{"formula": "ICl", "sg": "Cm, no. 8", "xc": "r2SCAN+D3(BJ)", "computed band-gap energy [eV]": 2.12}
{"formula": "MgCdSe2", "sg": "P-4m2", "case": "-1.2% biaxial strain in the (001) plane", "xc": "hybrid DFT (HSE06)", "computed band-gap energy [eV]": 2.47}
{"formula": "Cs₂ThBr₅I", "sg": "I4mm, no. 107", "case": "uniaxial strain ∥ [100]: +0.8%", "xc": "r2SCAN+rVV10", "computed band-gap energy [eV]": 4.11}
{"formula": "Na2SnTeO6", "sg": "R3", "case": "-1% uniaxial strain along [0001]", "xc": "DD-RSH-CAM", "computed band-gap energy [eV]": 6.56}
{"formula": "ZrCrAu₈", "sg": "P4/m, no. 83", "xc": "WC", "computed band-gap energy [eV]": 0.00}
{"formula": "Zr₂Nb₄C₃", "sg": "P3̄m1, no. 164", "xc": "DFT (PBEsol)", "computed band-gap energy [eV]": 0.00}
{"formula": "α-cristobalite SiO₂", "case": "biaxially strained by +2% in the (100) plane", "observed": "unstrained SiO2 (amorphous, fused silica): band gap 9.0 eV (298 K)", "xc": "hybrid DFT (HSE06)", "computed band-gap energy [eV]": 7.33}
{"formula": "Sc₃Ga", "sg": "I4/mmm, no. 139", "xc": "OFR2", "computed band-gap energy [eV]": 0.00}
{"formula": "Sr₂PdAlGa₂", "sg": "P6̄m2, no. 187", "xc": "hybrid DFT (HSE06)", "computed band-gap energy [eV]": 0.00}
{"formula": "Ga₃B₃As₄Sb₂", "sg": "P3m1, no. 156", "case": "lattice fixed to that of Al₃B₃As₄Sb₂", "xc": "DFT (PBEsol)", "computed band-gap energy [eV]": 0.00}
{"formula": "HgSe", "sg": "R3m, no. 160", "observed": "HgSe (F-43m): band gap 0.0 eV (zero-gap material)", "xc": "SCAN+rVV10", "computed band-gap energy [eV]": 0.00}
{"formula": "BaSrTiTe₄", "sg": "P2₁/m, no. 11", "xc": "PBE0+SOC", "computed band-gap energy [eV]": 2.47}
{"formula": "Ni4AgSb", "sg": "C2/m", "xc": "r2SCAN+rVV10", "computed band-gap energy [eV]": 0.00}
{"formula": "WMo2Se2Te4", "sg": "P3m1", "case": "-1% biaxial strain in the (0001) plane", "xc": "rVV10", "computed band-gap energy [eV]": 0.64}
{"formula": "rock-salt BaO", "observed": "band gap 3.9 eV", "xc": "GW (G0W0 from PBEsol)", "computed band-gap energy [eV]": 3.20}
{"formula": "Ti₃W₅", "sg": "Pmm2, no. 25", "xc": "BLYP", "computed band-gap energy [eV]": 0.00}
{"formula": "CaAg₂", "sg": "Imma, no. 74", "case": "biaxially strained by -3% in the (010) plane", "xc": "DFT (PBEsol)", "computed band-gap energy [eV]": 0.00}
{"formula": "NaMoTl₂F₆", "sg": "Fm3̄m, no. 225", "xc": "hybrid DFT (HSE06)", "computed band-gap energy [eV]": 2.73}
{"formula": "Ge5SSeTe3", "sg": "Cm", "case": "-2% biaxial strain in the (001) plane", "xc": "hybrid DFT (HSE06)", "computed band-gap energy [eV]": 0.68}
{"formula": "hexagonal diamond Si", "sg": "P63/mmc", "case": "+2% biaxial strain in the (11-20) plane", "observed": "unstrained Si (4-layer polytype, P63/mmc): band gap 1.2 eV (optical transmission)", "xc": "GW (G0W0 from r2SCAN)", "computed band-gap energy [eV]": 0.92}
{"formula": "TeSbBr", "sg": "P3m1", "case": "on the lattice of TeAsBr", "xc": "HLE17", "computed band-gap energy [eV]": 0.85}
{"formula": "Rb₄Sr₄AsPBi₂", "sg": "I4mm, no. 107", "xc": "hybrid DFT (HSE06)", "computed band-gap energy [eV]": 1.30}
{"formula": "NbRu", "sg": "Cmmm, no. 65", "xc": "SCAN", "computed band-gap energy [eV]": 0.00}
{"formula": "Au₂ZnGeS₄", "sg": "I4̄, no. 82", "xc": "hybrid DFT (HSE06)", "computed band-gap energy [eV]": 0.99}